Calculated properties

TiRh5 (Cmmm), at 10 GPa; PET-MAD-S 1.6 (machine-learned potential); lowest ω_opt(Γ) (< 0 if imaginary): 145.2 cm⁻¹
MgAg2SiS4 (I-42m); r²SCAN; CBM effective mass: 0.25 mₑ
HfCoNiSi₃ (R3m), (0001) biaxial strain, ε = -1%; SCAN; DOS near E_F (about ±0.2 eV): 0.315 states/eV per atom
CaCdHf₂O₆ (Imm2); MS0; cell volume per atom: 12.7 Å3/atom
Rb₄HCl₃ (Cmmm), at 2 GPa; r²SCAN (remark: without LO-TO splitting); highest optical phonon frequency at Γ: 558 cm⁻¹
TaPd₂In (P4/mmm); r²SCAN+rVV10; cell volume per atom: 16.7 Å3/atom
YRu₂GeP (I4mm); HSE; cell volume per atom: 16.4 Å3/atom
SrCaYAgSe4 (P2/m); rev-vdW-DF2; CBM effective mass: 0.41 mₑ
SnS (I4/m); GGA-PBEsol (remark: doubtful); average high-frequency dielectric constant: 9.789; n_∞ (orientational average): 3.129 [experimental value: SnS (Pnma): electronic permittivity = 14 (single crystal, along c, 300 K, oscillator fit to polarised far-infrared reflectivity); SnS (orthorhombic): refractive index = 3.6 (single crystal, infrared, extrapolated to zero wavelength, excluding lattice and free-carrier parts, infrared reflection)]
Pt₃Cd (R3̄m); LDA; DOS near E_F (about ±0.4 eV): 0.808 states/eV per atom
wurtzite AlAs (P63mc), -3.6% uniaxial strain along [0001]; HSE; calculated minimum direct energy gap: 2.041 eV [experimental value: unstrained AlAs (zincblende, F-43m): smallest direct gap = 3.03 eV (300 K, excitonic gap, photoluminescence)]
Sc₂AuIn (P4/mmm); r²SCAN+SOC; DOS near E_F (about ±0.2 eV): 0.670 states/eV per atom
Co₄SiGe (P4/mmm); r²SCAN-L (remark: doubtful); degree of spin polarisation around E_F: -22.19 %; highest spin moment of any atom: 0.197 μ_B
Sr₂PtCo₃ (R3̄m); HSE; formation enthalpy: -0.17 eV atom⁻¹
rock-salt PbSe (Fm-3m), +1.2% biaxial strain in the (110) plane; PET-OMAD-S (machine-learned potential); cell volume per atom: 28.8 Å3/atom [experimental value: unstrained PbSe (Fm-3m): volume = 28.45 Å³/atom (120 K, diffraction)]
Cs₂Rb₃H₅ (C2/m); r²SCAN+D4 (remark: doubtful: it includes the strain energy of another functional's geometry); formation enthalpy: -0.28 eV atom⁻¹
Pt5S3Se5Te2 (P3m1); rVV10; cell volume per atom: 22.0 Å3/atom
PtIr₂Cu₃ (P6̄m2); rSCAN (remark: doubtful: it includes the strain energy of another functional's geometry); formation enthalpy: 0.03 eV atom⁻¹
LaAl₂C₂ (P3̄m1); HSE; formation enthalpy: -0.33 eV atom⁻¹
LaPtIn3 (I4mm); r²SCAN; formation enthalpy: -0.74 eV atom⁻¹
Nb₄CN₃ (Pmm2); MACE-MPA-0 (machine-learned potential); B_0: 352 GPa
YSc2Al3N6 (P3m1); PET-OMAD-S (machine-learned potential); elastic stiffness constant C44: 140.4 GPa; Hill-averaged Poisson ratio: 0.218; speed of sound (longitudinal, polycrystalline): 9.418 km/s; transverse elastic wave velocity in the polycrystal: 5.657 km/s; Debye temperature from elastic constants: 858.5 K
Cs₂SnCl₃Br (I4mm); HSE; calculated E_gap: 2.12 eV
Ca₂PdAu (Fm3̄m), (110) biaxial strain, ε = -1%; PET-OMat-S (machine-learned potential); cell volume per atom: 23.1 Å3/atom
YSbO₂S (P3m1); TASK; CBM effective mass: 0.59 mₑ
CuAgO₂ (Pmna); MACE-MPA-0 (machine-learned potential); formation enthalpy: -0.48 eV atom⁻¹
CdGaSbTe (R3m); SevenNet-0 (machine-learned potential); cell volume per atom: 33.4 Å3/atom
scheelite-type CaMoO₄; PET-MAD-S 1.6 (machine-learned potential); Tr(κ_L)/3 at 300 K: 3.345 W/(m K); 300 K lattice thermal conductivity (LTC) transverse to the c axis: 3.559 W/(m K); κ_L,c(300 K): 2.917 W/(m K); directionally averaged lattice thermal conductivity at 300 K without isotope scattering: 3.386 W/(m K) [experimental value: thermal conductivity = 0.04 W/(cm K) (scheelite, single crystal), thermal conductivity = 3.95 W/(m K) (in the basal plane, 295 K, quoted from Flournoy and Brixner 1965), thermal conductivity = 3.8 W/(m K) (tetragonal, along c, 300 K)]
InGa₂P₂As (Cm); r²SCAN; CBM effective mass: 0.08 mₑ
V₅Ir (Cmmm); r²SCAN+SOC; cell volume per atom: 13.2 Å3/atom
BaAgAsSe₃ (P2₁/m); r²SCAN; cell volume per atom: 26.1 Å3/atom
CaFeO4 (I41/a); MS-PBEl; calculated E_gap: 1.18 eV